Calculated properties

trigonal BaSi2 (space group P-3m1), -4.5% biaxial strain in the (0001) plane / r2SCAN meta-GGA (remark: without LO-TO splitting) / highest optical phonon frequency at Γ 474 cm^-1 [lab value: BaSi2 (orthorhombic, Pnma): highest zone-centre phonon = 486 cm⁻¹ (film, Raman microscopy)]